Computed values

Formula & Space group & Case & experimental value & Method & Remark & Result \\
\hline
Tb-Co-Ga compound Tb$_2$CoGa$_8$ & P4/mmm, No. 123 & - & a = 4.23, c = 11.01 Å (Ho2CoGa8 type) & DFT (PBE) & - & lattice constant a 4.249 Å; lattice constant c 11.16 Å \\
Zr2FeB2 & P4/mbm & +2.4% shear strain between [001] and [100] & - & WC & - & density of states within about 0.2 eV of the Fermi level 0.380 states/eV per atom; spin polarisation near the Fermi level -0.74 %; largest spin moment on one atom 0.424 μB \\
Y2ScGaN4 & P4mm & - & - & DFT (PBE) & - & electron effective mass 0.21 electron masses \\
Al$_3$AsP$_2$ & Imm2, No. 44 & -2.25% uniaxial strain parallel to [001] & - & DFT (PBEsol) & - & lattice constant a 3.948 Å; lattice constant b 11.84 Å; lattice constant c 5.413 Å; density 2.858 g/cm³; mean distance to the nearest neighbour 2.376 Å; shortest distance from P to its first shell of neighbours 2.364 Å \\
beta-brass (CuZn) & - & -3.6% equibiaxial strain in (110) & unstrained CuZn (Pm-3m): volume = 12.77 Å³/atom (diffraction) & DFT (PBEsol) & - & volume 11.8 Å³ per atom \\
WAs2 & I4/mmm & - & - & DFT (PBE) & without LO-TO splitting & highest zone-center phonon 184 cm⁻¹ \\
Ge3N4 & P31c & - & - & HSE06@PBE & - & theoretical band gap 3.68 eV \\
Ru-Fe compound RuFe$_6$ & C2/m, No. 12 & +1.5% uniaxial strain parallel to [010] & - & DFT (PBEsol) & - & longest distance from Ru to its first shell of neighbours 2.857 Å; mean transverse strain -0.413 % \\